Simulation summary

AuGaSeTe (P-6m2) (on the lattice of InGaSeTe) was studied in BEEF-vdW, where its density of states within about 0.2 eV of the Fermi level equals 0.380 states/eV per atom. Zr2NbGe2 (P4/mbm) was studied in revTPSS, where its density of states within about 0.2 eV of the Fermi level equals 0.489 states/eV per atom. Within r2SCAN+SOC, AlHg7 (Fm-3m) (lattice fixed to that of Au7Al) (remark: doubtful) is found to have a density of states within about 0.2 eV of the Fermi level of 0.252 states/eV per atom. Within DFT (r2SCAN), Y2NiZn (P21/m) (+1.6% uniaxial strain along [001]) is found to have a density of states within about 0.2 eV of the Fermi level of 0.859 states/eV per atom, an energy relative to the unstrained cell of 0.412 meV/atom and a uniaxial stress, positive in tension of 0.378 GPa. Within DFT (r2SCAN), GaPd2Zr (P63/mmc) is found to have a density of states within about 0.2 eV of the Fermi level of 0.570 states/eV per atom. Within DFT (r2SCAN), Ni3Pt4Cu (P4/mmm) (at 2.5 GPa) is found to have a density of states within about 0.2 eV of the Fermi level of 0.855 states/eV per atom, a spin polarisation near the Fermi level of -57.58 % and a largest spin moment on one atom of 1.002 μB. Al4Ni2PtCo (I4mm) was studied in PBEsol+SOC, where its density of states within about 0.2 eV of the Fermi level equals 0.603 states/eV per atom. CuAg7 (R-3m) ((0001) biaxial strain, ε = -2%) was studied in DFT (PBEsol), where its density of states within about 0.2 eV of the Fermi level equals 0.260 states/eV per atom and its mean in-plane stress, positive in tension equals -4.692 GPa. rutile VO2 (P42/mnm) was studied in DFT (PBEsol), where its density of states within about 0.2 eV of the Fermi level equals 0.507 states/eV per atom, its spin polarisation near the Fermi level equals 82.56 %, its shear modulus (Hill average) equals 119.0 GPa, its Young's modulus (Hill average) equals 307.9 GPa, its elastic constant C11 equals 328.0 GPa and its elastic constant C12 equals 242.7 GPa. RuGe (C2/m) (lattice fixed to that of CoGe) was studied in optPBE-vdW, where its density of states within about 0.2 eV of the Fermi level equals 0.771 states/eV per atom. Ni2RuTiSi5 (P3m1) was studied in WC, where its density of states within about 0.2 eV of the Fermi level equals 0.304 states/eV per atom. Pd2CoTi3Ge3 (Amm2) ((001) biaxial strain, ε = -0.5%) was studied in DFT (PBEsol), where its density of states within about 0.2 eV of the Fermi level equals 0.818 states/eV per atom, its energy relative to the unstrained cell equals 0.755 meV/atom and its mean in-plane stress, positive in tension equals -1.292 GPa. Within DFT (PBEsol), IrCuS4 (Cmmm) is found to have a density of states within about 0.2 eV of the Fermi level of 0.867 states/eV per atom. Within HSE12, TiAlMo5 (Fmm2) (at 3 GPa) is found to have a density of states within about 0.2 eV of the Fermi level of 0.461 states/eV per atom. Within DFT (PBEsol), Al3Ni3Ru2Si2 (Amm2) ((001) biaxial strain, ε = +1%) is found to have a density of states within about 0.2 eV of the Fermi level of 0.315 states/eV per atom, an energy relative to the unstrained cell of 2.850 meV/atom and a mean in-plane stress, positive in tension of 3.783 GPa. TaAuS3 (Cmcm) (pressurized to 16 GPa) was studied in OFR2, where its density of states within about 0.2 eV of the Fermi level equals 0.053 states/eV per atom. Within WC, Au4NbMg3 (P4/mmm) ((001) biaxial strain, ε = +1%) (remark: doubtful: the k-mesh, or the interpolation on it, may be too coarse) is found to have a density of states within about 0.2 eV of the Fermi level of 0.418 states/eV per atom. hexagonal diplatinum silicide was studied in DFT (PBEsol), where its density of states within about 0.2 eV of the Fermi level equals 0.203 states/eV per atom. Within DFT (PBEsol), Mo2PrSi2C (P4/mmm) ((001) biaxial strain, ε = -0.75%) is found to have a density of states within about 0.2 eV of the Fermi level of 0.507 states/eV per atom, an energy relative to the unstrained cell of 2.578 meV/atom and a mean in-plane stress, positive in tension of -3.472 GPa. Sb4GaAs5 (I-4) was studied in DFT-LDA, where its density of states within about 0.2 eV of the Fermi level equals 0.073 states/eV per atom. Within r2SCAN+D3(BJ), GaCuSb (I4mm) is found to have a density of states within about 0.2 eV of the Fermi level of 0.379 states/eV per atom and a mean Fermi velocity of 9.442 10⁵ m/s. hexagonal niobium diboride was studied in AM05, where its density of states within about 0.2 eV of the Fermi level equals 0.353 states/eV per atom and its mean Fermi velocity equals 8.082 10⁵ m/s. Within DFT (r2SCAN), InPd6Y2 (P-3m1) (remark: doubtful) is found to have a density of states within about 0.2 eV of the Fermi level of 0.372 states/eV per atom. Within DFT (PBEsol), FePt4Co4 (I4/mmm) is found to have a density of states within about 0.2 eV of the Fermi level of 1.018 states/eV per atom, a spin polarisation near the Fermi level of -53.97 % and a largest spin moment on one atom of 2.833 μB. Within DFT-LDA, MnLaSi2 (Cmcm) is found to have a density of states within about 0.2 eV of the Fermi level of 0.543 states/eV per atom, a spin polarisation near the Fermi level of -22.24 % and a largest spin moment on one atom of 1.653 μB. When it is measured, the ordered moment is 2.07 μB (for Mn, 2 K, neutron powder diffraction). Within hybrid DFT (HSE06), CuNiPdY3Si3 (P-6) ((0001) biaxial strain, ε = -2.4%) is found to have a density of states within about 0.2 eV of the Fermi level of 0.242 states/eV per atom, an energy relative to the unstrained cell of 10.07 meV/atom and a mean in-plane stress, positive in tension of -4.015 GPa. Within hybrid DFT (HSE06), Cd2SnS2Se (I4mm) ((110) biaxial strain, ε = +1.5%) is found to have a density of states within about 0.2 eV of the Fermi level of 0.085 states/eV per atom. Within hybrid DFT (HSE06), Cu3Pt2Ir2 (C2/m) is found to have a density of states within about 0.2 eV of the Fermi level of 0.569 states/eV per atom. Within mTASK, Cu2PtMn (P4/mmm) (pressurized to 7.5 GPa) is found to have a density of states within about 0.2 eV of the Fermi level of 0.178 states/eV per atom, a mean Fermi velocity of 8.759 10⁵ m/s, a spin polarisation near the Fermi level of -6.62 % and a largest spin moment on one atom of 4.287 μB. bcc elemental iron was studied in TPSS, where its density of states within about 0.2 eV of the Fermi level equals 0.879 states/eV per atom, its mean Fermi velocity equals 4.178 10⁵ m/s, its spin polarisation near the Fermi level equals 45.48 % and its largest spin moment on one atom equals 2.287 μB. Experimentally, Fe (Im-3m) has an ordered moment of 2.2 μB (for Fe, neutron scattering). Within BEEF-vdW, TaMoTiSe6 (P3m1) is found to have a density of states within about 0.2 eV of the Fermi level of 0.516 states/eV per atom. ScInCS (P2/m) was studied in DFT (PBEsol), where its density of states within about 0.2 eV of the Fermi level equals 0.148 states/eV per atom.